Computed values

## BiSbSeTe2 (space group R3m)
PET-OMat-S+D3(BJ) (machine-learned potential) results
formation energy: -0.25 eV per atom

## CrFe2Al (space group Fm-3m)
DFT-PBE results
remark: doubtful: it includes the strain energy of another functional's geometry
formation energy: -0.14 eV per atom

## PbHgS2 (space group R3m)
PBE+D3 results
formation energy: -0.31 eV per atom

## IrCu3 (space group R-3m)
DFT-PBE results
formation energy: 0.05 eV per atom

## CsCl-type LiAg (space group Pm-3m)
DFT (r2SCAN) results
formation energy: -0.16 eV per atom

## cubic perovskite AgMgF3 (space group Pm-3m)
DFT-PBE results
formation energy: -2.42 eV per atom

## Rb2EuTa2O7 (space group Cmcm)
PBE+U results
formation energy: -3.12 eV per atom

## Na2CdF2Cl2 (space group P4/mmm)
r2SCAN+D3(BJ) results
formation energy: -2.13 eV per atom

## M-YTaO4 (space group C2/c)
DFT (r2SCAN) results
remark: doubtful: it includes the strain energy of another functional's geometry
formation energy: -3.57 eV per atom
observed: formation enthalpy = -2067 kJ/mol (powder, 298 K, oxide melt solution calorimetry)

## Ca6N2PSb (space group P4/mmm)
PBE+D3(BJ) results
remark: doubtful: it includes the strain energy of another functional's geometry
formation energy: -1.18 eV per atom

## Pb4Sn3Se7 (space group R-3m), R-3m order with 43% unlike pairs
DFT (r2SCAN) results
remark: doubtful: it includes the strain energy of another functional's geometry
formation energy: -0.56 eV per atom

## ordered Sc0.5In0.5N (space group R-3m)
DFT-PBE results
formation energy: -0.81 eV per atom

## CrMn2S3 (space group C2/m)
DFT-PBEsol results
formation energy: -0.61 eV per atom

## BaSnO2Te (space group P4/mmm)
PBE+D3(BJ) results
formation energy: -1.17 eV per atom

## Na2Li2OSe (space group R-3m)
MACE-MPA-0 (machine-learned potential) results
formation energy: -1.10 eV per atom

## WAl3 (space group I4/mmm)
SevenNet-0 (machine-learned potential) results
formation energy: -0.22 eV per atom

## SiGa (space group I-4m2)
r2SCAN+rVV10 results
remark: doubtful: it includes the strain energy of another functional's geometry
formation energy: 0.35 eV per atom

## cubic perovskite strontium stannate
DFT-PBE results
formation energy: -2.17 eV per atom

## PbSnCl6 (space group Pmma)
rVV10 results
formation energy: -0.95 eV per atom

## MgZn2S3 (space group P3m1)
MACE-MPA-0 (machine-learned potential) results
formation energy: -1.00 eV per atom

## Ni9Ga3C (space group P4/mmm)
MACE-MPA-0 (machine-learned potential) results
formation energy: -0.23 eV per atom

## ordered Zr1.5Ti1.5CN2 (space group Cm)
r2SCAN+rVV10 results
remark: doubtful: it includes the strain energy of another functional's geometry
formation energy: -1.70 eV per atom

## InH2F (space group P4/mmm)
DFT-PBEsol results
formation energy: -0.62 eV per atom

## β-gallium nitride
MACE-MPA-0 (machine-learned potential) results
formation energy: -0.52 eV per atom
observed: GaN (P63mc): formation enthalpy = -130 kJ/mol (a quantity whose measured values have been debated)

## alpha′-NaV2O5
DFT-PBE results
remark: doubtful: it includes the strain energy of another functional's geometry
formation energy: -2.34 eV per atom

## SrPbRu2O6 (space group P4/mmm)
DFT (LDA) results
remark: doubtful
formation energy: -1.87 eV per atom

## Sr4Fe2In2O9 (space group Fmmm)
PBE+U results
formation energy: -2.35 eV per atom

## InGa2AsBi2 (space group Cm)
DFT (r2SCAN) results
formation energy: -0.13 eV per atom

## KH2PO3Te (space group Cm)
DFT-PBEsol results
formation energy: -1.44 eV per atom

## PbZnSTe (space group Pmmn)
PET-OMAD-S (machine-learned potential) results
formation energy: -0.35 eV per atom

## BaSrZr2O6 (space group Cmmm)
revPBE results
remark: doubtful: it includes the strain energy of another functional's geometry
formation energy: -3.11 eV per atom

## Ge2BiSbTe5 (space group R3m)
r2SCAN+rVV10 results
formation energy: -0.11 eV per atom